Computed values

With DFT-r2SCAN, we obtain for the (10-10) surface of CaAl9ZrO15(BO3) (P63/m) (ending in 2 O over O and 3 O) a specific surface energy of 1.75 J/m2. With r²SCAN+U+rVV10, we obtain for Mn2Cl3F (C2/m, monoclinic) a mean atomic volume of 22.5 Å³/atom. Calculations on the (001) Sc4AsTe4 surface (C2/m, monoclinic) (outermost layer Te, subsurface Sc and Te) with r²SCAN+rVV10 yield a WF of 4.54 eV. Calculations on S on Si's site in HP2-SiS2 (P21/c) (site 4e at 0.2 0.13 0.66, in the growth that favours it most) with r²SCAN with HSE06 band edges yield a formation energy ΔE_f with the Fermi level at the center of the bandgap of 2.28 eV. With DFT-r2SCAN, we obtain for the (011) surface of Sr2InIrO6 (P21/c) (ending in 2 In over O) a WF of 4.71 eV. Calculations on Sr on Ba's site in Ba2NH (R-3m) with r²SCAN with HSE06 band edges yield a (3+/4+) CTL above the VBM of 0.55 eV and a (3+/4+) CTL below the CBM of 1.43 eV. With DFT-HSE06, we obtain for the (100) surface of C14H14MnN10 (P21/c) (ending in N over N, N (out of HN) and Mn, from the bulk band edges) an electron affinity (EA) of 5.01 eV. With DD-RSH-CAM, we obtain for a vacancy on the O sublattice in calcium acid pyrophosphate (C2/c, monoclinic) (on the 8f position with (x, y, z) = (0.09, 0.24, 0.6)) (remark: further charges may be stable) a (0/2+) CTL above the VBM of 5.17 eV and a (0/2+) CTL below the CBM of 5.52 eV. With r²SCAN+rVV10, we obtain for Zr2TaTe6 (C2/m, monoclinic) a calculated electronic band gap of a single layer of 0.00 eV. With DFT-HSE06, we obtain for the (110) spinel CoRh2S4 surface (outermost layer S, subsurface Rh, from the bulk band edges) an ionization potential (IP) of 6.05 eV. With r²SCAN with HSE06 band edges, we obtain for a substitutional Cl impurity at the Se site in GeIrSe (P21, monoclinic) (crystallographic site 2a located at 0.34, 0.26, 0.94) a zero-phonon line for hole capture in charge state 0 of 0.74 eV, a reorganization energy for hole capture by the q = 0 defect of 0.24 eV, a ⟨ħω⟩ (h⁺ capture, initial q = 0) of 23 meV, a lower-bound estimate of the Huang–Rhys parameter S for hole trapping in charge state 0 of 10.8, a classical hole capture barrier (q = 0) of 0.26 eV and a PL peak position for radiative hole capture by the 0 charge state of 0.50 eV. Calculations on a H interstitial defect paired with interstitial O in α-alumina (R-3c, rhombohedral) with DFT-HSE06 (remark: the host may rearrange around H_i–O_i(-3)) yield a (3-/-) CTL above the VBM of 6.53 eV and a (3-/-) CTL below the CBM of 1.57 eV. Calculations on Au vacancy in Au3SbS3 (R3c) with r²SCAN with HSE06 band edges yield a ZPL (e⁻ capture at q = 0) of 1.59 eV, an E_rel (e⁻ capture at q = 0) of 0.33 eV, a mean phonon energy ħω for electron capture at q = 0 of 19 meV, a lower bound on the Huang–Rhys factor S for electron capture in charge state 0 of 17.3, a classical barrier for electron capture by multiphonon emission at a center of charge 0 of 1.19 eV and a PL peak position for radiative electron capture by the 0 charge state of 1.25 eV. With DFT-r2SCAN, we obtain for the (100) surface of Sc2ZrCu (P4/mmm) (ending in 2 Sc over ZrCu and, on the other side, ending in ZrCu over 2 Sc) an averaged surface energy E_surf of 1.62 J/m2 and an average of the principal surface stresses (mean of both faces, tension positive) of 1.5 N/m. With r²SCAN+rVV10, we obtain for the (011) surface of K2MnP2S6 (P21/c) (ending in KS2 over K, from the bulk band edges) an ionization potential (IP) of 4.94 eV. Calculations on the (010) BeSnAsP surface (Cc, monoclinic) (outermost layer P, subsurface Be, from the bulk band edges) with DFT-r2SCAN yield an ionization potential (IP) of 5.22 eV. Calculations on scandium oxysulfide (P63/mmc, hexagonal) with DFT-r2SCAN yield a mean atomic volume of 13.5 Å³/atom. Measurements on it find a volume of 13.43 Å³/atom (diffraction). With DFT-r2SCAN, we obtain for the (010) Ho2Ni2In surface (Cmmm, orthorhombic) (outermost layer In, subsurface Ho) a WF of 4.15 eV. Calculations on the (011) manganese sulfate surface (Cmcm, orthorhombic) (outermost layer 2 O, subsurface 2 O and S) with r²SCAN+U yield a magnetization integrated within the sphere around each topmost Mn atom of 4.14 μ_B. With DFT-HSE06, we obtain for a substitutional vanadium impurity at the In site in ordered In0.5Al0.5P (I-42d, tetragonal) a (-/0) CTL above the VBM of 1.75 eV and a (-/0) CTL below the CBM of 0.60 eV. Calculations on interstitial F in CdSnF6 (R-3, rhombohedral) with DFT-HSE06 yield a (0/+) CTL above the VBM of 1.15 eV, a (0/+) CTL below the CBM of 5.10 eV, a (-/0) CTL above the VBM of 2.35 eV and a (-/0) CTL below the CBM of 3.90 eV. With r²SCAN+rVV10 with HSE06 band edges, we obtain for 2H-gallium(II) sulfide a p-type pinning energy E_pin(p) − E_VBM of -0.12 eV and an E_C − E_F at the n-type dopability limit of -0.39 eV. Calculations on a neutral vacancy on the Cd sublattice in Ca2CdP2 (Cmc21, orthorhombic) (Cd-rich limit) with DFT-r2SCAN yield a defect formation energy without geometry optimisation of 2.89 eV and a total magnetic moment change ΔM of 0.0 μ_B. Calculations on the (10-10) surface of BiRuSbO6 (P-31c) (ending in half a plane of Bi2O4 over RuSb) with DFT-r2SCAN yield an outward displacement of the outermost Bi atoms relative to the slab centre of -0.29 angstrom.